With r²SCAN+U, we obtain for Ni3O4 in Cmmm a calculated smallest direct band-gap energy E_g,dir of 1.43 eV.
With HSE06, we obtain for delafossite LuAgO2 in R-3m, No. 166 a calculated smallest direct band-gap energy E_g,dir of 4.37 eV and a calculated E_g^SOC of 3.47 eV.
Calculations on Y2Sc2Te3Se2S2 in P-1, No. 2 with r²SCANh yield a calculated smallest direct band-gap energy E_g,dir of 0.89 eV, a ρ of 4.82 g cm⁻³ and a decomposition energy (negative if stable) of 72 meV per atom.
Calculations on Hg2TaNbH2S4 in P-6m2 with HSE06 yield a calculated smallest direct band-gap energy E_g,dir of 0.55 eV.
Calculations on TiO(SeO3) in C2/m, No. 12 with HSE06 yield a calculated smallest direct band-gap energy E_g,dir of 4.08 eV.
With HSE06, we obtain for Ca2Zr7O16 in P-1, No. 2 a calculated smallest direct band-gap energy E_g,dir of 5.56 eV and a calculated E_g^SOC of 5.47 eV.
Calculations on Ag3Sn2Ge3P6 in I-43m, No. 217 with r²SCANh yield a calculated smallest direct band-gap energy E_g,dir of 0.67 eV, a ρ of 5.48 g cm⁻³ and a decomposition energy (negative if stable) of -11 meV per atom.
Calculations on NbBO4 in I41/amd with r2SCAN yield a calculated smallest direct band-gap energy E_g,dir of 3.12 eV.
With HSE06, we obtain for Sn3As3P in I213 a calculated smallest direct band-gap energy E_g,dir of 1.30 eV.
Calculations on MgMo2O7 in Pa-3, No. 205 with r2SCAN yield a calculated smallest direct band-gap energy E_g,dir of 4.05 eV.
With HSE06, we obtain for CdAs4 in P41212, No. 92 a calculated smallest direct band-gap energy E_g,dir of 0.93 eV.
Calculations on Ruddlesden-Popper Ca2MnO4 in I41/acd, No. 142 with r²SCAN+U yield a calculated smallest direct band-gap energy E_g,dir of 1.62 eV.
Calculations on rock-salt YN in Fm-3m with HSE06 yield a calculated smallest direct band-gap energy E_g,dir of 1.54 eV, a ρ of 5.87 g cm⁻³ and a decomposition energy (negative if stable) of -306 meV per atom. In the lab, it shows a smallest direct gap of 1.45 eV (powder, optical absorption edge) and a density of 5.9 g/cm³ (cubic, theoretical (fully dense) density).
With HSE06, we obtain for HgGa2S2 in P-6m2, No. 187 a calculated smallest direct band-gap energy E_g,dir of 1.81 eV.
With HSE06, we obtain for LiBiTe2 in Fdd2, No. 43 a calculated smallest direct band-gap energy E_g,dir of 1.05 eV.
Calculations on K2Na2ZnAs2 in R-3m, No. 166 with HSE06 yield a calculated smallest direct band-gap energy E_g,dir of 1.52 eV.
Calculations on Li4MgPtS4 in C2/m, No. 12 with HSEsol yield a calculated smallest direct band-gap energy E_g,dir of 2.81 eV, a calculated E_g^SOC of 2.21 eV, a ρ of 3.57 g cm⁻³ and a decomposition energy (negative if stable) of 123 meV per atom.
With HSE06, we obtain for HfNH in R-3m, No. 166 a calculated smallest direct band-gap energy E_g,dir of 3.02 eV.
Calculations on MoAs2Te2 in R3m, No. 160 with HSE06 yield a calculated smallest direct band-gap energy E_g,dir of 1.47 eV.
Calculations on SrSeO3 in P21/m, No. 11 with HSE06 yield a calculated smallest direct band-gap energy E_g,dir of 5.11 eV and a calculated E_g^SOC of 5.11 eV.
Calculations on NaAgI2 in R-3m, No. 166 with r2SCAN yield a calculated smallest direct band-gap energy E_g,dir of 2.99 eV.
Calculations on LiMnO4 in Cmcm, No. 63 with HSE06 yield a calculated smallest direct band-gap energy E_g,dir of 2.70 eV.
With HSE06, we obtain for Zn3Be2S5 in I-4m2 a calculated smallest direct band-gap energy E_g,dir of 3.88 eV, a ρ of 3.54 g cm⁻³ and a decomposition energy (negative if stable) of 40 meV per atom.
Calculations on hexagonal BaTiO3 in P63/mmc, No. 194 with r²SCANh yield a calculated smallest direct band-gap energy E_g,dir of 3.09 eV, a calculated E_g^SOC of 3.09 eV, a ρ of 5.91 g cm⁻³ and a decomposition energy (negative if stable) of 7 meV per atom. When BaTiO3 (P63/mmc) is measured, the density is 5.806 g/cm³ (hexagonal). When BaTiO3 (tetragonal, P4mm) is measured, the smallest direct gap is 3.13 eV (single crystal, 298 K, from k^2 extrapolation, optical absorption edge) and the band gap is 3.2 eV.